{"formula": "NaLiHSiB3O8", "sg": "P21/c", "xc": "SCAN", "mean atomic volume [Å³/atom]": 10, "experimental value": "volume 9.90 Å³/atom (298 K, diffraction)"}
{"formula": "γ-silicon nitride", "xc": "HSEsol", "ΔEf [eV/atom]": -1.2, "experimental value": "formation enthalpy -776 kJ/mol, or -1.149 eV/atom (powder, oxide melt drop solution calorimetry)"}
{"formula": "lithium zinc nitride (LiZnN)", "sg": "F-43m, cubic", "case": "on the r2SCAN structure", "xc": "DD-RSH-CAM with spin-orbit coupling", "calculated minimum direct energy gap [eV]": 2.26, "experimental value": "band gap 1.98 eV (photoacoustic spectroscopy)"}
{"formula": "cotunnite-type stannous chloride", "xc": "r2SCAN", "ΔEf [eV/atom]": -1.1, "experimental value": "formation enthalpy -325.1 kJ/mol (298 K)"}